At the r²SCAN level, LuHfCN (space group P4/mmm) shows a cell volume per atom of 12.8 Å³ per atom.

According to SCAN, Bi₂Sn₂O₇ (space group No. 122) has a cell volume per atom of 13.9 Å³ per atom.

According to optB86b-vdW, Bi₄Po₂S (space group No. 166) has a cell volume per atom of 33.5 Å³ per atom.

According to r2SCAN+rVV10, Cu₂SiTe₃ (space group No. 9) has a cell volume per atom of 25.6 Å³ per atom.

According to r2SCAN+rVV10, MgAl₃SiP₅ (space group No. 20) has a cell volume per atom of 20.5 Å³ per atom.

At the r2SCAN+rVV10 level, ScAlBr6 (space group C2) shows a cell volume per atom of 28.6 Å³ per atom.

According to r2SCAN+D4, GeS (space group No. 36) has a cell volume per atom of 21.6 Å³ per atom. Experiment gives GeS (Pnma) a volume of 20.54 Å³/atom (diffraction).

At the r²SCAN level, Al2O3 (space group C2/m) shows a cell volume per atom of 10.1 Å³ per atom. In experiments on Al2O3 (C2/m), the volume is 9.37 Å³/atom (diffraction).

At the r²SCAN level, CdZn₃Te₄ (space group No. 215) shows a cell volume per atom of 30.2 Å³ per atom.

At the HSEsol level, BaYTa2N5 (space group P4/mmm) shows a cell volume per atom of 13.6 Å³ per atom.

According to r2SCAN+rVV10, HgSnSe₂ (space group No. 156) has a cell volume per atom of 28.4 Å³ per atom.

At the HSE level, pyrochlore Y₂Zr₂O₇ shows a cell volume per atom of 13.0 Å³ per atom.

At the r²SCAN level, Cu₂ZnAl (space group No. 123) shows a cell volume per atom of 12.6 Å³ per atom.

According to r²SCAN, Ru₃IrHgSb₉Te₃ (space group No. 146) has a cell volume per atom of 24.2 Å³ per atom.

At the rev-vdW-DF2 level, Bi₂In₂Te₅ (space group No. 164) shows a cell volume per atom of 35.7 Å³ per atom.

According to r²SCAN, La2Pt2O7 (space group Fd-3m) has a cell volume per atom of 13.3 Å³ per atom.

At the B3LYP level, ZnCN₂ (space group No. 119) shows a cell volume per atom of 13.6 Å³ per atom. In experiments on ZnCN2 (I-42d), the volume is 13.16 Å³/atom (293 K, diffraction).

According to r2SCAN+rVV10, Ba₄AgAs (space group No. 166) has a cell volume per atom of 50.0 Å³ per atom.

At the HSE level, Cu₂GeO₃ (space group No. 40) shows a cell volume per atom of 19.9 Å³ per atom.

According to r²SCAN, TiNbAlB₆ (space group No. 187) has a cell volume per atom of 8.7 Å³ per atom.

At the r2SCAN+rVV10 level, ScIn2S4 (space group C2/m) shows a cell volume per atom of 23.0 Å³ per atom.

At the r²SCAN level, NiO₂ (space group No. 62) shows a cell volume per atom of 9.0 Å³ per atom.

According to r²SCAN, MgAuZn2 (space group F-43m) has a cell volume per atom of 15.9 Å³ per atom.

At the r2SCAN+D4 level, Li₂Ag₄Te₃ (space group No. 164) shows a cell volume per atom of 23.7 Å³ per atom.

At the r²SCAN level, Zr₃N₂ (space group No. 71) shows a cell volume per atom of 14.7 Å³ per atom.

According to r²SCAN, Ga₂SbP (space group No. 122) has a cell volume per atom of 24.1 Å³ per atom.

According to HSEsol, Tc₂GaAlGeSi (space group No. 99) has a cell volume per atom of 13.4 Å³ per atom.

At the r2SCAN+rVV10 level, SnGeS₂ (space group No. 26) shows a cell volume per atom of 22.7 Å³ per atom.

According to r2SCAN+rVV10, LaIn14As (space group P4/mmm) has a cell volume per atom of 26.2 Å³ per atom.

According to r2SCAN+rVV10, tungstenite (WS₂) (space group No. 194) has a cell volume per atom of 18.1 Å³ per atom. In experiments on it, the volume is 17.68 Å³/atom (diffraction).

According to r²SCAN, Mg₄CdZnSbAs₃ (space group No. 156) has a cell volume per atom of 21.9 Å³ per atom.

According to r²SCAN, Sc₂SiSe (space group No. 63) has a cell volume per atom of 19.2 Å³ per atom.